{"compound": "hexagonal titanium diselenide (TiSe2)", "space_group": "P6_3mc, #186", "observed": "TiSe2 (P-3m1): volume = 21.80 Å³/atom (diffraction)", "method": "rev-vdW-DF2", "volume [A^3/atom]": 21.9}
{"compound": "tetragonal Ti5Te4", "space_group": "I4/m, #87", "observed": "volume = 21.65 Å³/atom (diffraction)", "method": "PBEsol", "volume [A^3/atom]": 20.6}
{"compound": "Mo10B4AsP", "space_group": "I422", "system": "+1% uniaxial strain along [100]", "method": "r2SCAN+D3(BJ)", "volume [A^3/atom]": 12.5}
{"compound": "CdMnTe2", "space_group": "Cm", "method": "MACE-MPA-0+D3(BJ) (machine-learned potential)", "volume [A^3/atom]": 33.3}
{"compound": "trigonal Ga3In2SbN3As3", "space_group": "P31m, #157", "method": "PBEsol", "volume [A^3/atom]": 18.5}
{"compound": "rhombohedral RbLaO2", "space_group": "R-3m, #166", "observed": "volume = 19.82 Å³/atom (diffraction)", "method": "PBEsol", "volume [A^3/atom]": 19.3}
{"compound": "tetragonal TiMnCo4Sn2", "space_group": "P4/nmm, #129", "method": "SevenNet-0 (machine-learned potential)", "volume [A^3/atom]": 13.8}
{"compound": "monoclinic yttrium pentaphosphide (YP5)", "space_group": "P2_1/m, #11", "system": "+1% strain applied along the [100] axis", "method": "r2SCAN", "volume [A^3/atom]": 20.5}